Simulation summary

Q: What does r²SCAN give for NbGe2O6 (P-31m)?
A: The cell volume per atom is 10 Å³/atom.

Task: estimate the PBEsol result for RuPd2Au6 (Immm).
Answer: cell volume per atom 16 Å³/atom

Task: estimate the r²SCAN result for RhAuCu4 (Pmmm) (biaxially strained by -3% in the (001) plane).
Answer: cell volume per atom 13 Å³/atom

Q: What does PBEsol give for GaBiTe2 (R-3m)?
A: The cell volume per atom is 29 Å³/atom.

Q: What does PBEsol give for MgGa2O4 (magnesium gallium oxide) (Cmce)?
A: The cell volume per atom is 11 Å³/atom.

Task: estimate the SevenNet-0 (machine-learned potential) result for Ba4Sn3O10 (I4/mmm).
Answer: cell volume per atom 16 Å³/atom

Task: estimate the PET-OMat-S (machine-learned potential) result for Cd6SSe4Te (P3m1).
Answer: cell volume per atom 24 Å³/atom

Q: What does GAM give for TiCu2Ga (Fm-3m)?
A: The cell volume per atom is 14 Å³/atom.

Task: estimate the SevenNet-l3i5 (machine-learned potential) result for GdO2 (C2/m).
Answer: cell volume per atom 14 Å³/atom

In the lab, unstrained SrB2S4 (R-3) shows a volume of 21.93 Å³/atom (diffraction).
Task: estimate the MACE-MPA-0 (machine-learned potential) result for SrB2S4 (R-3) (biaxially strained by +1% in the (0001) plane).
Answer: cell volume per atom 24 Å³/atom

Task: estimate the MACE-MPA-0 (machine-learned potential) result for SrEu4Mg (P4/mmm).
Answer: cell volume per atom 42 Å³/atom

Q: What does EAM (force field) give for AlMo5 (Cmmm) (biaxially strained by -1.5% in the (010) plane)?
A: The cell volume per atom is 16 Å³/atom.

Q: What does r²SCAN give for BaCu2SnGe (I4mm) (biaxially strained by +1.2% in the (001) plane)?
A: The cell volume per atom is 22 Å³/atom.

In the lab, Mo3Pt (Pm-3n) at ambient pressure shows a volume of 15.50 Å³/atom (diffraction).
Task: estimate the LAK result for Cr3Si-type Mo3Pt (under an applied pressure of 20 GPa).
Answer: cell volume per atom 15 Å³/atom

Q: What does HSE03 give for Ba4Zn6AlTlSn8 (I-42m)?
A: The cell volume per atom is 27 Å³/atom.

Task: estimate the r²SCAN result for Cr2Pd2AgAu3 (Fmmm).
Answer: cell volume per atom 16 Å³/atom

Task: estimate the HSE06 result for BaNiPdP4 (I-4m2).
Answer: cell volume per atom 19 Å³/atom

Q: What does SevenNet-l3i5 (machine-learned potential) give for ScAg5As (P4/mmm) (biaxially strained by +2% in the (001) plane)?
A: The cell volume per atom is 20 Å³/atom.

Task: estimate the r2SCAN+rVV10 result for Pb5Se4Te (I4/m).
Answer: cell volume per atom 30 Å³/atom

Q: What does PBEsol give for Co4Ni3Ga (I4/mmm)?
A: The cell volume per atom is 11 Å³/atom.

Task: estimate the r²SCAN result for Ca2FeRu3Si2P2 (C2).
Answer: cell volume per atom 16 Å³/atom

Q: What does r²SCAN give for PbB2ZrO6 (R-3) (under an applied pressure of 12 GPa)?
A: The cell volume per atom is 11 Å³/atom.

Task: estimate the r²SCAN result for Y12TlSn3 (P4/mmm).
Answer: cell volume per atom 28 Å³/atom

Q: What does PBEsol give for quaternary Heusler MnFeCoGa (biaxially strained by +1.5% in the (001) plane)?
A: The cell volume per atom is 11 Å³/atom.

Task: estimate the PBEsol result for Ti5In2Sn (I4/mmm).
Answer: cell volume per atom 18 Å³/atom

Q: What does LDA give for RhCuAl4 (C2/m)?
A: The cell volume per atom is 14 Å³/atom.

Task: estimate the WC result for TaWN2 (P-3m1).
Answer: cell volume per atom 10 Å³/atom

Q: What does HSE06 give for IrFeZn6 (Pmm2) (remark: not the ground state)?
A: The cell volume per atom is 14 Å³/atom.

Q: What does r2SCAN+D3(BJ) give for PtV2S6 (C2/m)?
A: The cell volume per atom is 17 Å³/atom.

Task: estimate the PET-OMat-S (machine-learned potential) result for MnCo2Ni (P4/mmm).
Answer: cell volume per atom 11 Å³/atom

Task: estimate the HSE03 result for Ag3CuSe2 (R32) (-0.5% biaxial strain in the (11-20) plane).
Answer: cell volume per atom 21 Å³/atom

Q: What does r²SCAN give for Sr3WSe6 (C2/m)?
A: The cell volume per atom is 29 Å³/atom.